{"compound": "trigonal BaIrGeO6", "space_group": "P312", "system": "+2% biaxial strain in the (0001) plane", "method": "HSE06", "remark": "doubtful", "calculated band gap [eV]": 1.03}
{"compound": "tetragonal RbMnSb", "space_group": "P4/nmm", "system": "on the lattice of RbMnBi", "measured": "unstrained RbMnSb (P4/nmm): ordered moment = 4.22 μB (for Mn, at 9.9 K, by neutron diffraction)", "method": "r2SCAN+rVV10", "largest on-site spin moment [μB]": 4.264}
{"compound": "orthorhombic Ni2CuAl", "space_group": "Pmmn", "method": "mBEEF", "calculated band gap [eV]": 0.00}
{"compound": "tetragonal CoPt4Ge3", "space_group": "I4/mmm", "method": "r2SCAN", "magnetization M [Bohr magnetons per atom]": 0.00}
{"compound": "TiSi2O6", "space_group": "C222", "method": "r2SCAN", "remark": "doubtful", "effective mass of electrons [m_0]": 3.61}
{"compound": "orthorhombic Ti2CoNiGe2", "space_group": "Pmc2_1", "system": "on the lattice of Ti2CoIrGe2", "method": "PET-OMat-S (machine-learned potential)", "G_VRH [GPa]": 63.94, "VRH Young's modulus [GPa]": 163.5, "Poisson's ratio from the Hill-averaged bulk and shear moduli": 0.279, "isotropic aggregate VP [km/s]": 5.553, "transverse sound velocity vt of the polycrystalline aggregate [km/s]": 3.076, "Debye characteristic temperature from elastic data [K]": 416.6}
{"compound": "trigonal TiAgAl3", "space_group": "P3m1", "system": "at 5 GPa", "method": "EAM (force field)", "atomic volume [Å³/atom]": 18.4}
{"compound": "tetragonal YbNi2Ge2", "space_group": "I4/mmm", "measured": "band gap = 0 eV (a metal, no gap)", "method": "PBEsol", "remark": "4f levels left out", "calculated band gap [eV]": 0.00}
{"compound": "monoclinic MoTlOCl4", "space_group": "C2", "system": "+2% uniaxial strain along [001]", "method": "r2SCAN50", "calculated band gap [eV]": 4.52}
{"compound": "tetragonal MnIn", "space_group": "P4/mmm", "method": "r2SCAN", "magnetization M [Bohr magnetons per atom]": 1.88}
{"compound": "WMoO6", "system": "isolated sheet, -0.8% biaxial strain in its plane", "method": "HSE06", "remark": "doubtful", "valence band maximum below the vacuum level [eV]": 9.25}
{"compound": "cubic CuAl2O4", "space_group": "Fd-3m", "system": "-0.5% uniaxial strain along [001]", "method": "PBEsol", "DOS within ~0.4 eV of EF [states/eV per atom]": 0.484, "spin polarisation of the electronic states near the Fermi level [%]": -69.48, "largest on-site spin moment [μB]": 0.635, "strain energy [meV atom⁻¹]": 0.039, "uniaxial stress σ (positive in tension) [GPa]": -0.327}
{"compound": "rhombohedral AuScO2", "space_group": "R-3m", "method": "HSE06", "effective mass of electrons [m_0]": 0.37}
{"compound": "Lu2O3", "space_group": "Cmcm", "system": "-3% biaxial strain in the (010) plane, other dimensions held", "method": "r2SCAN", "average distance from each atom to its closest neighbor [angstrom]": 2.168, "d_min(Lu–first shell) [angstrom]": 2.127, "maximum distance from Lu to its first-shell neighbors [angstrom]": 2.595}
{"compound": "CuPN2", "space_group": "I-42d", "system": "+1.6% biaxial strain in the (100) plane, other dimensions held", "method": "PBEsol", "strain energy [meV atom⁻¹]": 6.516, "mean in-plane normal stress in the tension-positive convention [GPa]": 7.722}
{"compound": "monoclinic Ca2InAgTe4", "space_group": "P2/m", "method": "r2SCAN", "ρ [g cm⁻³]": 5.579, "average distance from each atom to its closest neighbor [angstrom]": 3.026, "lattice parameter a [angstrom]": 7.566, "b lattice parameter [angstrom]": 4.426, "cell parameter along the c axis [angstrom]": 7.626, "conventional unit-cell parameter β [deg]": 108.6}
{"compound": "orthorhombic NiSeO3", "space_group": "Pnma", "system": "-4.5% biaxial strain in the (001) plane", "measured": "unstrained NiSeO3 (perovskite, Pnma): ordered moment = 2.11 μB (for Ni, 2.3 K, neutron powder diffraction)", "method": "HSE06", "remark": "not the ground state", "hole eff. mass (directional harmonic avg.) [m_0]": 2.610, "largest on-site spin moment [μB]": 1.755, "strain energy [meV atom⁻¹]": 27.36, "mean in-plane normal stress in the tension-positive convention [GPa]": -9.459}
{"compound": "tetragonal Ba4Hf3O10", "space_group": "I4/mmm", "system": "-1% uniaxial strain along [001]", "method": "HSE06", "atomic volume [Å³/atom]": 15.2}
{"compound": "monoclinic BeSn2HgSe4", "space_group": "P2/m", "method": "PBEsol", "⟨d⟩ from the Be site to its 6 NNs [angstrom]": 2.605}
{"compound": "rhombohedral PbZrO3", "space_group": "R-3c", "system": "+4.5% shear strain between [1-100] and [0001]", "method": "HSE06", "calculated band gap [eV]": 3.44}
{"compound": "tetragonal EuZnSbF", "space_group": "P4/nmm", "system": "+1.5% shear strain between [001] and [100]", "method": "r2SCAN", "magnetization M [Bohr magnetons per atom]": 1.74}
{"compound": "tetragonal HfZr4Zn5", "space_group": "P4/mmm", "system": "+1.6% uniaxial strain along [100], other dimensions held", "method": "HSEsol+SOC", "calculated band gap [eV]": 0.00}
{"compound": "rhombohedral Lu6MoO12", "system": "-3% uniaxial strain along [0001], other dimensions held", "method": "r2SCAN", "remark": "doubtful", "effective mass of electrons [m_0]": 4.29}
{"compound": "cubic Ca2CdSeO6", "space_group": "Fm-3m", "method": "HSE06", "remark": "doubtful: the cell is unstable against strain in DFT", "elastic stiffness coefficient c11 [GPa]": 274.6, "elastic stiffness coefficient c12 [GPa]": 81.79, "elastic stiffness coefficient c44 [GPa]": -70.18}
{"compound": "Co5Ag3", "space_group": "Pmm2", "method": "EAM (force field)", "atomic volume [Å³/atom]": 13.6}
{"compound": "beta-HgS", "system": "-3.6% uniaxial strain along [111], other dimensions held", "method": "LDA", "strain energy [meV atom⁻¹]": 9.868, "uniaxial stress σ (positive in tension) [GPa]": -3.508}
{"compound": "cubic Sr2CrNbO6", "space_group": "Fm-3m", "system": "no spin", "method": "r2SCAN", "energy difference ΔE relative to the ferromagnetically initialised solution [meV per Cr atom]": 2053}
{"compound": "monoclinic Mg2HgZnS4", "space_group": "Cm", "system": "-3% biaxial strain in the (010) plane", "method": "HSE06", "calculated band gap [eV]": 2.52}
{"compound": "trigonal Ta2Nb2CN", "space_group": "P3m1", "method": "PET-OMAD-S (machine-learned potential)", "atomic volume [Å³/atom]": 13.5}
{"compound": "tetragonal HgF", "space_group": "I4/mmm", "system": "at 1.5 GPa", "measured": "HgF (I4/mmm) at ambient pressure: volume = 18.25 Å³/atom (diffraction)", "method": "HSE06+D3", "atomic volume [Å³/atom]": 18.3}
{"compound": "rutile HfO2", "measured": "HfO2 (P21/c): volume = 11.53 Å³/atom (diffraction)", "method": "WC", "atomic volume [Å³/atom]": 12.4}
{"compound": "MgCo2Sn", "space_group": "P4/mmm", "method": "PBEsol", "remark": "without LO-TO splitting", "highest optical phonon frequency at Γ [cm⁻¹]": 335}